{"formula": "Y-123 (Cu3Ba2YO7)", "xc": "GGA-PBEsol", "ΔHf [eV/atom]": -1.90, "experimental value": "formation enthalpy -2660 kJ/mol, or -2.12 eV/atom (solution calorimetry)"}
{"formula": "CuTe", "sg": "Fm-3m, cubic", "xc": "GGA-PBEsol", "ΔHf [eV/atom]": 0.01, "experimental value": "CuTe (Pmmn): formation enthalpy -6 kcal/mol (298 K)"}
{"formula": "NbHfPb2O6", "sg": "R3m, rhombohedral", "xc": "GGA-PBEsol", "ΔHf [eV/atom]": -2.35}
{"formula": "Sn6GaAlZr10", "sg": "P-31m, trigonal", "xc": "LAK", "remark": "doubtful: it includes the strain energy of another functional's geometry", "ΔHf [eV/atom]": -0.58}
{"formula": "MgCd2SnO4", "sg": "Amm2", "xc": "MACE-MPA-0+D3(BJ) (machine-learned potential)", "remark": "doubtful: it relaxed to a cell whose proportions differ from the given one's by over 8%", "ΔHf [eV/atom]": -1.53}
{"formula": "GaAlNAs", "sg": "P3m1, trigonal", "xc": "GGA-PBEsol", "ΔHf [eV/atom]": -0.31}
{"formula": "TaCrTe4", "sg": "Cmmm, orthorhombic", "xc": "GGA-PBE", "remark": "doubtful: it includes the strain energy of another functional's geometry", "ΔHf [eV/atom]": -0.10}
{"formula": "CoMoTi", "sg": "Ima2, orthorhombic", "xc": "LDA", "ΔHf [eV/atom]": -0.24}
{"formula": "ordered Mg0.5Zn0.5Se", "sg": "P3m1, trigonal", "xc": "LDA", "remark": "doubtful: it includes the strain energy of another functional's geometry", "ΔHf [eV/atom]": -0.90}
{"formula": "HfGeTe4", "sg": "Cmc21", "xc": "GGA-PBE", "ΔHf [eV/atom]": -0.46}
{"formula": "Al7Ni3", "sg": "Im-3m, cubic", "xc": "GGA-PBE", "remark": "doubtful: it includes the strain energy of another functional's geometry", "ΔHf [eV/atom]": -0.44}
{"formula": "Ga6PAs3Sb2", "sg": "Pmm2, orthorhombic", "xc": "PBEsol+D3", "ΔHf [eV/atom]": -0.24}
{"formula": "BTaO4", "sg": "I41/amd, tetragonal", "xc": "r²SCAN", "remark": "doubtful: it includes the strain energy of another functional's geometry", "ΔHf [eV/atom]": -2.96}
{"formula": "ZnCdMg2Te4", "sg": "Pm, monoclinic", "xc": "r²SCAN", "ΔHf [eV/atom]": -0.80}
{"formula": "CdCs2Se2O6", "sg": "R-3m, rhombohedral", "xc": "PBE+D3(BJ)", "remark": "doubtful: it includes the strain energy of another functional's geometry", "ΔHf [eV/atom]": -1.28}
{"formula": "WC2SiO8", "sg": "P3, trigonal", "xc": "rev-vdW-DF2", "ΔHf [eV/atom]": -1.38}